When Cu2FeSn [Amm2] (pressurized to 6 GPa) is calculated with DFT (PBE), the electronic density of states at the Fermi level N(E_F) is 0.588 states/eV per atom, the spin polarisation near the Fermi level is -33.97 % and the largest on-site spin moment is 2.196 μ_B.
When epsilon-InSe ((0001) biaxial strain, ε_∥ = +3%, ε_⊥ = 0) is calculated with PBE+D4, the theoretical electronic band gap is 0.0 eV. Measurements on unstrained InSe (P-6m2) find a band gap of 1.31 eV (4 K, near-band-edge photoluminescence peak).
We ran AM05 on hcp Sr [P6_3/mmc] and found that its density of electronic states g(E) within roughly 0.2 eV on either side of the Fermi level is 1.522 states/eV per atom, its G_H is 6.74 GPa, its VRH-averaged elastic modulus E is 16.97 GPa, its energy relative to the face-centred cubic (fcc) structure is 9.48 meV atom⁻¹, its ν_VRH is 0.259 and its longitudinal wave velocity of the polycrystalline aggregate is 2.769 km/s. When Sr (Fm-3m) is measured, the longitudinal speed of sound is 2780 m/s (293 K). When Sr (fcc, Fm-3m) is measured, the Young's modulus is 15.7 GPa (300 K, annealed) and the Poisson's ratio is 0.28 (polycrystal, derived from measured elastic moduli). When Sr (α (A1), Fm-3m) is measured, the shear modulus is 6.03 GPa (298 K).
We ran DFT (LDA) on cubic KCrF3 and found that its density of electronic states g(E) within roughly 0.2 eV on either side of the Fermi level is 0.186 states/eV per atom, its spin polarisation near the Fermi level is 100 % and its largest on-site spin moment is 3.396 μ_B. In the lab, KCrF3 (C2/m) shows an ordered moment of 3.34 μB (for Cr, at 10 K, by neutron diffraction, on a polycrystal).
When NaSbO3 [Pm-3m] is calculated with DFT (LDA), the volumetric mass density is 5.472 g/cm³, the lattice parameter a is 3.882 angstrom and the average Sb-site bond length (6 nearest neighbors) is 1.941 angstrom. When NaSbO3 (brizziite, R-3) is measured, the density is 4.82 g/cm³ (specific gravity).
We ran r²SCAN+rVV10 on PbSiC2 [P3m1] and found that its lowest zone-center optical phonon frequency (negative if imaginary) is 141.9 cm-1.
When orthorhombic CaBr2 is calculated with GW (G0W0@LDA), the theoretical lowest direct band-gap energy E_dir is 6.771 eV.
When MgZnSiO4 [Imma] (uniaxial strain ∥ [010]: -2.4%) is calculated with DFT (PBEsol), the atomic volume is 9 Å^3/atom.
When InGa2AlO6 [R3] is calculated with DFT (PBEsol), the atomic volume is 10 Å^3/atom.
We ran DFT (PBE) on Pb2ZrTiO6 [Pmm2] (+3% shear deformation between [001] and [100]) and found that its energy relative to the unstrained structure is 0.304 meV atom⁻¹ and its τ is 0.543 GPa.
When Sr2BN2Br [R-3m] (biaxially strained by -3% in the (0001) plane) is calculated with GW (G0W0@PBEsol), the theoretical lowest direct band-gap energy E_dir is 4.670 eV.
When BaSrTi2O6 [Pm] (-3% uniaxial strain along [100]) is calculated with revTPSS, the directionally averaged hole effective mass (harmonic mean) is 1.248 m_0.
We ran GFN1-xTB (tight binding) on In2GaN3 [P3m1] (biaxially strained by -1.5% in the (0001) plane) and found that its atomic volume is 15 Å^3/atom.
When Ca3Zn6As3BiP2 [P31m] (uniaxial strain ∥ [11-20]: -0.8%) is calculated with PET-OMAD-S+D3(BJ) (machine-learned potential), the atomic volume is 20 Å^3/atom.
We ran HSE06@PBE on HgBe3S4 [Cm] and found that its theoretical electronic band gap is 2.9 eV.
We ran DFT (PBE) on trigonal Cs3Sb2Br9 (uniaxial strain ∥ [1-100]: +2%) and found that its energy relative to the unstrained structure is 0.508 meV atom⁻¹ and its uniaxial stress (+ tensile, − compressive) is 0.203 GPa.